When CuIn2Te4 (I-4) is calculated with MACE-MPA-0 (machine-learned potential) (remark: without LO-TO splitting), the highest zone-center phonon frequency is 156 cm⁻¹.
We ran EAM (force field) on Zr2AgNi (P4/mmm) (remark: doubtful: it relaxed to a cell whose proportions differ from the given one's by over 8%; without LO-TO splitting) and found that its highest zone-center phonon frequency is 224 cm⁻¹.
We ran DFT-PBE on Li3P (P6/mmm) (remark: without LO-TO splitting) and found that its highest zone-center phonon frequency is 541 cm⁻¹.
When Sn3Ge2Si (Cm) is calculated with GFN1-xTB (tight binding) (remark: without LO-TO splitting), the highest zone-center phonon frequency is 364 cm⁻¹.
In the lab, unstrained TiO2 (anatase, I41/amd) shows a highest zone-centre phonon of 639 cm⁻¹ (powder, Raman). When anatase TiO2 (-3% (001) biaxial strain) is calculated with DFT-PBE (remark: without LO-TO splitting), the highest zone-center phonon frequency is 662 cm⁻¹.
When NbN (Fm-3m) is calculated with MACE-MPA-0 (machine-learned potential) (remark: without LO-TO splitting), the highest zone-center phonon frequency is 363 cm⁻¹.
We ran MACE-MPA-0 (machine-learned potential) on ScLuS3 (R-3c) (remark: without LO-TO splitting) and found that its highest zone-center phonon frequency is 349 cm⁻¹.
In the lab, unstrained NaYbSe2 (R-3m) shows a highest zone-centre phonon of 172.8 cm⁻¹ (single crystal, 3.3 K, Raman). We ran DFT-PBE on NaYbSe2 (R-3m) (-2% axial strain in the [1-100] direction) (remark: without LO-TO splitting) and found that its highest zone-center phonon frequency is 185 cm⁻¹.
Measurements on unstrained Cs2SnCl6 (vacancy-ordered double perovskite, Fm-3m) find a highest zone-centre phonon of 308 cm⁻¹ (powder, Raman spectroscopy). When vacancy-ordered double perovskite Cs2SnCl6 (Fm-3m) (-3% biaxial (110) strain at constant perpendicular cell length) is calculated with DFT-PBE (remark: without LO-TO splitting), the highest zone-center phonon frequency is 285 cm⁻¹.
Measurements on unstrained ZnSe (zincblende, F-43m) find a highest zone-centre phonon of 207 cm⁻¹ (Raman scattering). When ZnSe (P4/nmm) (-1.5% (001) biaxial strain) is calculated with r²SCAN+D3(BJ) (remark: without LO-TO splitting), the highest zone-center phonon frequency is 254 cm⁻¹.
We ran DFT (LDA) on KCuTiN2 (P-4m2) (+0.5% (001) biaxial strain) (remark: without LO-TO splitting) and found that its highest zone-center phonon frequency is 554 cm⁻¹.
When NiAs-type NiTe (P6_3/mmc) (-1.5% biaxial (0001) strain at constant perpendicular cell length) is calculated with DFT (LDA) (remark: without LO-TO splitting), the highest zone-center phonon frequency is 226 cm⁻¹.
In the lab, NaBr (Fm-3m) shows a highest zone-centre phonon of 135 cm⁻¹ (film, far-infrared transmission). We ran PET-OMat-S+D3(BJ) (machine-learned potential) on rock-salt NaBr (+1.2% (001) biaxial strain) (remark: without LO-TO splitting) and found that its highest zone-center phonon frequency is 153 cm⁻¹.
We ran DFT (LDA) on LiCuAl2 (Fm-3m) (using the LiPdAl2 cell parameters) (remark: without LO-TO splitting) and found that its highest zone-center phonon frequency is 430 cm⁻¹.
When ScSbSe2Te (R3m) is calculated with DFT (LDA) (remark: without LO-TO splitting), the highest zone-center phonon frequency is 262 cm⁻¹.
We ran DFT-PBEsol on CsCl-type HfRu (-3% (110) biaxial strain) (remark: without LO-TO splitting) and found that its highest zone-center phonon frequency is 200 cm⁻¹.
When a sheet of SnS2 (biaxially strained in plane by +0.75%) is calculated with PET-OMat-S+D3(BJ) (machine-learned potential) (remark: without LO-TO splitting), the highest zone-center phonon frequency is 352 cm⁻¹.
When AgCuCl2 (R-3m) is calculated with DFT-PBE (remark: without LO-TO splitting), the highest zone-center phonon frequency is 197 cm⁻¹.
When AlNbO4 (Pbcn) is calculated with DFT-r2SCAN (remark: without LO-TO splitting), the highest zone-center phonon frequency is 857 cm⁻¹.
Experiment gives unstrained SiC (3C (zinc blende), F-43m) a highest zone-centre phonon of 797.5 cm⁻¹ (292 K, FTIR reflectance). When 3C-SiC (uniaxially strained by +3% along [110], zero transverse strain) is calculated with DFT-PBEsol (remark: without LO-TO splitting), the highest zone-center phonon frequency is 779 cm⁻¹.
When cubic TaC is calculated with DFT-PBE (remark: without LO-TO splitting), the highest zone-center phonon frequency is 548 cm⁻¹.
When GaAlSb2 (P-4m2) is calculated with DFT-PBEsol (remark: without LO-TO splitting), the highest zone-center phonon frequency is 334 cm⁻¹.
When Mo2SeTe3 (P3m1) (+2% axial strain in the [11-20] direction) is calculated with PET-MAD-S 1.6+D3(BJ) (machine-learned potential) (remark: without LO-TO splitting), the highest zone-center phonon frequency is 311 cm⁻¹.
When HfSiC2 (P6_3mc) is calculated with SevenNet-l3i5 (machine-learned potential) (remark: without LO-TO splitting), the highest zone-center phonon frequency is 852 cm⁻¹.
We ran PET-MAD-S 1.6 (machine-learned potential) on Sn2GeSeTe2 (P-3m1) (remark: without LO-TO splitting) and found that its highest zone-center phonon frequency is 153 cm⁻¹.
As measured, unstrained BP (zinc blende, F-43m) has a highest zone-centre phonon of 794 cm⁻¹ (300 K, Raman scattering). We ran MACE-MPA-0 (machine-learned potential) on wurtzite BP (P6_3mc) (uniaxially strained by +3% along [11-20], zero transverse strain) (remark: without LO-TO splitting) and found that its highest zone-center phonon frequency is 498 cm⁻¹.
We ran DFT-PBEsol on ZrMoN2 (P-3m1) (remark: without LO-TO splitting) and found that its highest zone-center phonon frequency is 572 cm⁻¹.
We ran MACE-MPA-0 (machine-learned potential) on Ca2LaNbO6 (Pmm2) (remark: without LO-TO splitting) and found that its highest zone-center phonon frequency is 764 cm⁻¹.
We ran DFT-PBE on Cs2IBr (Fm-3m) (+1.6% biaxial (001) strain at constant perpendicular cell length) (remark: without LO-TO splitting) and found that its highest zone-center phonon frequency is 58 cm⁻¹.
When Al2NP (P-4m2) is calculated with revPBE (remark: without LO-TO splitting), the highest zone-center phonon frequency is 503 cm⁻¹.
When PbGeSi6 (P3m1) is calculated with PET-MAD-S 1.6 (machine-learned potential) (remark: without LO-TO splitting), the highest zone-center phonon frequency is 482 cm⁻¹.
When CaZnGeSe3 (P-6) is calculated with DFT-r2SCAN (remark: without LO-TO splitting), the highest zone-center phonon frequency is 186 cm⁻¹.